DFT results

formula	symmetry	case	theory	ionization potential [eV]	experiment
hafnium titanate	C2/m	(100) face, 10.3 Å thick	PBE	6.04	-
PbSnSTe	R3m	(11-20) face, 4.3 Å thick	PBE	4.50	-
Ga3AlIn2N6	P31m	(10-10) face, 14.8 Å thick	RPBE	5.27	-
SnGeO4	-	film with its surfaces parallel to the (100) planes, thickness ≈ 10 Å, indexed as {110} in the underlying tetragonal cell	LDA	8.06	-
rutile (titanium(IV) oxide)	-	(100) face, 11.5 Å thick	PBEsol	7.65	TiO2 (P42/mnm): ionisation energy 8.2 eV ((110) face)
Hf2Se3S	-	2D sheet	PBE	5.58	-
LaYO2I2	Imma	2D sheet, 2-layer-thick film	PBE+D3(BJ)	6.34	-
Hf4TiSe10	C2/m	2D sheet, 2-layer-thick film	r2SCAN+D3(BJ)	5.75	-
Cd2HgS2Se	P3m1	(11-20) face, 8.6 Å thick	MS2	5.94	-
AlGa5P6	Cm	(010) face, 17.5 Å thick	PBEsol	5.23	-
CdHgZnTe3	P3m1	(11-20) face, 9.0 Å thick	PBE+D3(BJ)	5.07	-
In2GaSb3	I-4m2	(100) face, 4.6 Å thick	PBE	4.77	-